Pd10InHgSe2 [I4/mmm], (001) biaxial strain, ε = -1%
functional: PET-MAD-S 1.6 (machine-learned potential)
volume: 16 A^3/atom

MgPd4Zn4 [I4/mmm]
functional: GGA-PBEsol
volume: 14 A^3/atom

Fe4Co2PdNi [P4mm]
functional: GGA-PBEsol
volume: 12 A^3/atom

C11H6ClO3P [P-1], pressure: 1.5 GPa
functional: rVV10
volume: 10 A^3/atom
experiment: C11H6ClO3P (P-1) at ambient pressure: volume = 11.48 Å³/atom (143 K, diffraction)

Zr2SiC [P63/mmc]
functional: GGA-PBEsol
volume: 16 A^3/atom

titanium monosilicide [Pm-3m]
functional: GGA-PBEsol
volume: 15 A^3/atom

Nb3VSe10 [Pm], -1% biaxial strain in the (001) plane
functional: rev-vdW-DF2
volume: 26 A^3/atom

Ba2BiSbO6 [R-3]
functional: MACE-MPA-0 (machine-learned potential)
volume: 16 A^3/atom
experiment: volume = 15.66 Å³/atom (diffraction)

Li2SnS2Se [Cmc21]
functional: PET-OMAD-S+D3(BJ) (machine-learned potential)
volume: 22 A^3/atom

PtCuZn4 [C2/m]
functional: BEEF-vdW
volume: 14 A^3/atom

ZrSnPt3Se10 [P3m1]
functional: r2SCAN+rVV10
volume: 23 A^3/atom

Pb3Cd2S5 [R-3m]
functional: r²SCAN
volume: 24 A^3/atom

NiAuIn [Imma]
functional: GGA-PBEsol
volume: 18 A^3/atom

CuZn7 [R-3m]
functional: GGA-PBEsol
volume: 14 A^3/atom

CrB-type ScSi [Cmcm], at 4 GPa
functional: vdW-DF
volume: 18 A^3/atom

VPd7Ge2 [I4/mmm]
functional: MACE-MPA-0 (machine-learned potential)
volume: 16 A^3/atom